{"compound": "ordered Cd0.8Hg0.2Te", "space_group": "R3m", "system": "-0.8% biaxial strain in the (0001) plane", "method": "revPBE", "calculated band gap [eV]": 0.27, "measured": "unstrained Cd0.8Hg0.2Te (alloy, F-43m): band gap = 1.05 eV (300 K, optical transmission)"}
{"compound": "Ga3AsSb2", "space_group": "Imm2", "system": "+3.6% shear strain between [010] and [001]", "method": "revPBE", "remark": "doubtful: the gap is so narrow that the bands may be crossed or inverted", "calculated band gap [eV]": 0.07}
{"compound": "ordered Ba0.5Sr0.5HfO3", "space_group": "Cmmm", "method": "LDA", "calculated band gap [eV]": 3.49}
{"compound": "Sb3AsS3", "space_group": "R3m", "system": "on the lattice of Tl3AsS3", "method": "PBE", "calculated band gap [eV]": 0.81}
{"compound": "ordered Sn0.5GeSi1.5N4", "space_group": "Pm", "system": "+2% uniaxial strain along [010]", "method": "HSE06@PBE", "calculated band gap [eV]": 3.62}
{"compound": "α-NaOH", "system": "at 6 GPa", "method": "GW (G0W0 from PBE)", "calculated band gap [eV]": 6.76}
{"compound": "Mg4NPCl2", "space_group": "I-4m2", "method": "HSE06@PBE", "calculated band gap [eV]": 2.60}
{"compound": "SrAl2ZrO6", "space_group": "P4/mmm", "method": "HSE06@PBE", "calculated band gap [eV]": 3.66}
{"compound": "pyrochlore Bi2Sn2O7", "system": "at 4.5 GPa", "method": "HSE06@PBE", "calculated band gap [eV]": 3.84, "measured": "Bi2Sn2O7 (phase not stated) at ambient pressure: optical gap = 2.79 eV (powder, direct-transition Tauc plot, UV-vis diffuse reflectance)"}
{"compound": "K2PdCl4", "space_group": "P4/mmm", "system": "+1.5% biaxial strain in the (001) plane, other dimensions held", "method": "HSE06@PBE", "calculated band gap [eV]": 2.99, "measured": "unstrained K2PdCl4 (P4/mmm): optical gap = 1.83 eV (single crystal, 8 K, optical absorption)"}
{"compound": "HfSnO4", "space_group": "P-4m2", "system": "at 20 GPa", "method": "PBEsol", "calculated band gap [eV]": 2.23}
{"compound": "ZnSiO3", "space_group": "R32", "system": "+1.5% uniaxial strain along [11-20]", "method": "HSE06@PBE", "calculated band gap [eV]": 5.16}